Simulation summary

Fe2P-type Pt2Ge was studied in AM05, where its atomic volume equals 15 A^3/atom.
Within QSGW with the vertex, monoclinic LiH3Se2O6 (No. 7) (based on the r2SCAN crystal structure) is found to have a theoretical bandgap of 8.0 eV. In experiments on it, the optical gap is 4.9 eV (single crystal, 298 K, approximate value, optical absorption edge).
scheelite GdLiF4 was studied in BLYP (remark: in its own antiferromagnetic order), where its magnetic moment equals 0.0 μ_B/atom.
Within r2SCAN, rhombohedral AlPrO3 is found to have a bulk modulus K of 205 GPa.
Within r2SCAN, corundum-type Ta2Mg4O9 (remark: the highest polar mode's) is found to have a zone-center transverse-optic mode frequency ωTO of 773 cm^-1.
Within OFR2, rocksalt SrSe (No. 225) is found to have a bulk modulus K of 48 GPa. When SrSe (Fm-3m) is measured, the bulk modulus is 45 GPa (powder, high-pressure X-ray diffraction).
Within OFR2, Reuss's bound, as under hydrostatic pressure, monoclinic NbSe3 (No. 11) is found to have a bulk modulus K of 31 GPa.
vuorelainenite (V2MnO4) was studied in rVV10, where its atomic volume equals 11 A^3/atom. As measured, it has a volume of 11.04 Å³/atom (diffraction).
NaI (Fm-3m) was studied in r²SCAN+rVV10, where its ion-clamped dielectric constant equals 3.20. In experiments on it, the electronic permittivity is 2.91 (NaCl type).
α-Cs3Sb2Cl9 (No. 150) (using the r2SCAN-rVV10 relaxed structure) was studied in CAM-B3LYP, where its theoretical bandgap equals 5.5 eV. As measured, it has an optical gap of 2.86 eV (single crystal, 295 K, UV-vis absorption edge).
monoclinic SrLiBO3 (No. 14) (based on the r2SCAN crystal structure) was studied in HSE06, where its theoretical Eg^dir equals 6.49 eV.
Within r²SCAN0, TiCoSn (F-43m) is found to have a magnetic moment of 0.3 μ_B/atom. In experiments on TiCoSn (F-43m), the saturation moment per atom is 0.119 μB (C1_b half-Heusler).